Computed values

crystal & space group & expt. & method & volume in a learned potential, at its own relaxed structure [Å³ per atom] & formation energy in a learned potential, at its own relaxed structures [eV per atom] & energy above rivals in a learned potential, at its own relaxed structures [meV per atom] \\
\hline
Na3NiSbO5 & C2/m, No. 12 & - & the learned potential PET-OMATPES, at its own relaxed structure and not DFT's & 11.38 & -1.656 & 83 \\
protactinium titanium antimonide Pa3TiSb5 & P6_3/mcm, No. 193 & - & the learned potential PET-MAD, at its own relaxed structure and not DFT's & 24.68 & -0.758 & -37 \\
Ni4Ge4S11 & I-4m2, No. 119 & - & the learned potential PET-OMATPES, at its own relaxed structure and not DFT's & 20.37 & -0.321 & 105 \\
manganese iron cobalt arsenide MnFeCoAs & P4/nmm, No. 129 & - & the learned potential PET-OMATPES, at its own relaxed structure and not DFT's & 11.54 & -0.099 & 280 \\
antimony trifluoride & R-3, No. 148 & SbF3 (Ama2): volume 16.76 Å³/atom (diffraction), formation enthalpy -216.5 kcal/mol & the learned potential PET-MAD, at its own relaxed structure and not DFT's & 17.27 & -2.438 & 31 \\
Li2CaPt & R-3m & - & the learned potential PET-MAD, at its own relaxed structure and not DFT's & 18.42 & -0.439 & 127 \\
K2AgSbO4 & C2/m, No. 12 & - & the learned potential PET-MAD, at its own relaxed structure and not DFT's & 15.41 & -1.345 & 108 \\
Th2NCl2 & P-3m1, No. 164 & - & the learned potential PET-MAD, at its own relaxed structure and not DFT's & 23.39 & -2.025 & 91 \\
lanthanum actinium nitride LaAcN3 & I2_13, No. 199 & - & the learned potential PET-MAD, at its own relaxed structure and not DFT's & 15.77 & -0.930 & 266 \\
Y2Pt3Be & R-3m & - & the learned potential PET-MAD, at its own relaxed structure and not DFT's & 17.40 & -1.076 & 133 \\
intermetallic MgFeCoGa & F-43m, No. 216 & - & the learned potential PET-OMATPES, at its own relaxed structure and not DFT's & 13.22 & 0.015 & 217 \\
Ba2Si5N8 & R3m, No. 160 & - & the learned potential PET-MAD, at its own relaxed structure and not DFT's & 13.33 & -1.303 & 71 \\
RbCu2F5 & Pmc21 & - & the learned potential PET-MAD, at its own relaxed structure and not DFT's & 16.59 & -1.996 & 97 \\
neodymium tin antimonide NdSnSb2 & R-3m, No. 166 & - & the learned potential PET-OMat, at its own relaxed structure and not DFT's & 31.88 & -0.417 & 183 \\
sodium palladium boride Na2Pd4B & I4/mmm, No. 139 & - & the learned potential PET-MAD, at its own relaxed structure and not DFT's & 17.71 & -0.098 & 188 \\
intermetallic Li2Ag2Sn & R-3m, No. 166 & - & the learned potential PET-MAD, at its own relaxed structure and not DFT's & 17.59 & -0.268 & 36 \\
calcium nickel carbide Ca2NiC & Immm, No. 71 & - & the learned potential PET-OMat, at its own relaxed structure and not DFT's & 23.05 & -0.069 & 87 \\
copper aluminum fluoride CuAlF5 & P2/m, No. 10 & - & the learned potential PET-MAD, at its own relaxed structure and not DFT's & 11.61 & -2.912 & 29 \\
SrCrO2F & P4_2/mnm, No. 136 & - & the learned potential PET-OMATPES, at its own relaxed structure and not DFT's & 11.94 & -3.007 & 145 \\
lithium copper magnesium oxide Li2Cu2MgO4 & C2/m, No. 12 & - & the learned potential PET-MAD, at its own relaxed structure and not DFT's & 9.35 & -1.570 & 109 \\
HgTa2O4F3 & I4/mmm, No. 139 & - & the learned potential PET-MAD, at its own relaxed structure and not DFT's & 13.19 & -2.711 & 170 \\
TiBeB & Pnma & - & the learned potential PET-MAD, at its own relaxed structure and not DFT's & 9.68 & -0.569 & 118 \\
hafnium osmium iridium silicide Hf6Os8Ir8Si7 & Fm-3m, No. 225 & - & the learned potential PET-MAD, at its own relaxed structure and not DFT's & 15.04 & -0.688 & 112 \\
scandium beryllium germanide Sc6Be16Ge7 & P-3, No. 147 & - & the learned potential PET-MAD, at its own relaxed structure and not DFT's & 13.35 & -0.321 & 121 \\